Mg2Pb3Se5 (R-3m, no. 166), (11-20)-plane biaxial strain: +1%; hybrid DFT (HSE06); calculated band gap 0.70 eV
Sn3Si5C6Ge2 (P3m1), +1.6% biaxial strain in the (0001) plane; r²SCAN+rVV10; density of states within about 0.4 eV of the Fermi level 0.101 states/eV per atom; energy relative to the unstrained cell 7.009 meV/atom; mean in-plane stress, positive in tension 4.740 GPa
ZnIn2SiO4 (C2/m, no. 12); DFT (r2SCAN); shortest distance from In to its first shell of neighbours 2.224 Å; longest distance from In to its first shell of neighbours 2.309 Å
SnFe3S2 (P63/mmc, no. 194); DFT (LDA); orbital moment of the most magnetic element 0.061 μB; Poisson's ratio (Hill average) 0.333
GaAu2Cd (P63/mmc, no. 194); SevenNet-l3i5 (machine-learned potential); shear modulus (Hill average) 11.13 GPa; Young's modulus (Hill average) 32.01 GPa; elastic constant C11 114.3 GPa; elastic constant C12 92.18 GPa; elastic constant C13 76.18 GPa; elastic constant C33 86.44 GPa
palmierite-type Nb2Ba3O8 (R-3m, no. 166), (0001)-plane biaxial strain: +1%; mTASK; calculated band gap 6.32 eV
MoO3 (Cmcm, no. 63), uniaxial [010] strain of -1%; r²SCAN+rVV10; lattice constant a 3.750 Å; lattice constant b 13.82 Å; lattice constant c 3.738 Å; density 4.936 g/cm³; mean distance to the nearest neighbour 1.793 Å; shortest distance from Mo to its first shell of neighbours 1.669 Å; vs observed: unstrained MoO3 (molybdite, orthorhombic, Pnma): density = 4.692 g/cm³ (294 K)
OsU2C2 (I4/mmm, no. 139), (001)-plane biaxial strain: +1.2%; PET-OMat-S (machine-learned potential); volume 15.1 Å³/atom
LiAuPd6 (P4/mmm, no. 123); PET-MAD-S 1.6 (machine-learned potential); elastic constant C44 60.32 GPa; Poisson's ratio (Hill average) 0.372; longitudinal speed of sound in a polycrystal 4.051 km/s; transverse speed of sound in a polycrystal 1.831 km/s; elastic Debye temperature 249.6 K
ordered In0.25Sc0.25Al0.5N (P3m1, no. 156), with the lattice vectors of InGaAl2N4; mBJ; calculated band gap 2.61 eV
monoclinic CBr4, under an applied pressure of 6 GPa; HSE06+D3(BJ) (remark: without LO-TO splitting); highest zone-center phonon frequency 721 cm-1
C6F4I2 (P21/c, no. 14); DD-r²SCANH; calculated band gap 5.61 eV
InCrF6 (R-3, no. 148); DFT (r2SCAN); largest spin moment on one atom 2.739 μB
Co7Cu2Ru3 (P3m1, no. 156); BEEF-vdW; net magnetic moment 0.83 μB/atom
CoNbTa2Zr2 (C2/m, no. 12); DFT-PBEsol; volume 18.1 Å³/atom
HfLi2K2Te4 (C2/m, no. 12); PET-OMAD-S+D3(BJ) (machine-learned potential); lowest optical phonon at the zone centre (negative if imaginary) 61.30 cm⁻¹
GaBr2I (P63/mmc); hybrid DFT (HSE06); formation energy -0.38 eV/atom
TaKF6 (R-3m, no. 166); HSE06+BSE; median energy of the optical transitions 12.24 eV
Ru3Ga2B2 (Cmmm); optB88-vdW; volume 11.8 Å³/atom
PtRh3Mg2 (R-3m, no. 166), under an applied pressure of 2.5 GPa; hybrid DFT (HSE06); density of states within about 0.2 eV of the Fermi level 0.325 states/eV per atom
ZrSe3 (P21/m, no. 11), uniaxial [001] strain of -0.8%; rev-vdW-DF2; volume 23.7 Å³/atom; vs observed: unstrained ZrSe3 (P21/m): volume = 23.89 Å³/atom (diffraction)
TiTa4SSe9 (R3m, no. 160); rVV10; density of states within about 0.4 eV of the Fermi level 0.648 states/eV per atom
GdScSn (I4/mmm); PET-OMat-S (machine-learned potential); formation energy -0.64 eV/atom
ordered CuBS1.5Se0.5 (Pc, no. 7), uniaxial [100] strain of +3%; sX-LDA; calculated smallest direct gap 2.602 eV; median energy of the optical transitions 6.508 eV